When HgMnSTe (P4/mmm) (at 1.5 GPa) is calculated with PBE, the density of states within about 0.2 eV of the Fermi level is 0.304 states/eV per atom, the spin polarisation near the Fermi level is 37.63 % and the largest spin moment on one atom is 4.377 μB.
When rock salt CrN is calculated with PBE (remark: not the ground state; doubtful), the density of states within about 0.2 eV of the Fermi level is 0.974 states/eV per atom, the shear modulus (Hill average) is 117.1 GPa, the Young's modulus (Hill average) is 298.2 GPa, the elastic constant C12 is 130.3 GPa, the elastic constant C44 is 107.2 GPa and the Poisson's ratio (Hill average) is 0.273. When it is measured, the Young's modulus is 400 GPa (B1-NaCl). When CrN (Fm-3m) is measured, the Poisson's ratio is 0.22 (film).
When Ni$_2$NCl (#115) is calculated with PBE (remark: doubtful), the density of states within about 0.2 eV of the Fermi level is 0.463 states/eV per atom.
We ran PBE+rVV10L on Ag$_2$Cu$_2$PF (#99) (at a pressure of 15 GPa) and found that its density of states within about 0.2 eV of the Fermi level is 0.244 states/eV per atom.
We ran PBE on RuCoPdNi (#47) (biaxial ε$_∥$ = +3%, (001) plane) and found that its density of states within about 0.2 eV of the Fermi level is 1.339 states/eV per atom, its spin polarisation near the Fermi level is -29.07 %, its largest spin moment on one atom is 1.883 μB, its energy relative to the unstrained cell is 18.62 meV/atom and its mean in-plane stress, positive in tension is 7.297 GPa.
When Mo (biaxial ε$_∥$ = +1.6%, (001) plane) is calculated with rSCAN, the density of states within about 0.2 eV of the Fermi level is 0.583 states/eV per atom, the mean Fermi velocity is 8.137 10⁵ m/s, the energy relative to the unstrained cell is 13.77 meV/atom and the mean in-plane stress, positive in tension is 8.382 GPa.
We ran PBE on Ni (#227) and found that its density of states within about 0.2 eV of the Fermi level is 2.122 states/eV per atom, its spin polarisation near the Fermi level is -72.16 % and its largest spin moment on one atom is 0.650 μB. When Ni (Fm-3m) is measured, the ordered moment is 0.6 μB (for Ni, reduced to saturation at 0 K).
We ran PBE on Li$_2$SrGa$_2$ (#139) (biaxial ε$_∥$ = +1%, (001) plane) and found that its density of states within about 0.2 eV of the Fermi level is 0.310 states/eV per atom, its energy relative to the unstrained cell is 0.808 meV/atom and its mean in-plane stress, positive in tension is 0.594 GPa.
We ran r2SCAN on Fe$_2$PdNiB$_4$ (#6) (remark: doubtful) and found that its density of states within about 0.2 eV of the Fermi level is 0.256 states/eV per atom.
We ran PBE on PrNi2Sb2 (I4/mmm) (at 1.5 GPa) (remark: not the ground state; doubtful: the cells may be in different spin or electronic states, so their differences needn't come from the stated change) and found that its density of states within about 0.2 eV of the Fermi level is 1.564 states/eV per atom, its spin polarisation near the Fermi level is 71.70 % and its largest spin moment on one atom is 2.231 μB.
We ran r2SCAN on a sheet of NbSSe (biaxially strained in plane by +1%) and found that its density of states within about 0.2 eV of the Fermi level is 0.956 states/eV per atom, its energy relative to the unstrained cell is 3.063 meV/atom and its mean in-plane stress, positive in tension is 1.343 N/m.
When Co$_2$PtNiSi$_4$ (#6) is calculated with PBEsol, the density of states within about 0.2 eV of the Fermi level is 0.296 states/eV per atom.
When Zr$_2$Cr$_2$WRe (#12) (in the Zr$_2$V$_2$WRe lattice) is calculated with PBE, the density of states within about 0.2 eV of the Fermi level is 0.616 states/eV per atom.
When Na2NCl (P-6m2) is calculated with WC, the density of states within about 0.2 eV of the Fermi level is 0.271 states/eV per atom.
We ran PBEsol on GeSn$_6$C (#6) and found that its density of states within about 0.2 eV of the Fermi level is 0.249 states/eV per atom.
When Ag (Fm-3m) (at 3 GPa) is calculated with SCC-DFTB (tight binding), the density of states within about 0.2 eV of the Fermi level is 0.330 states/eV per atom and the mean Fermi velocity is 11.82 10⁵ m/s.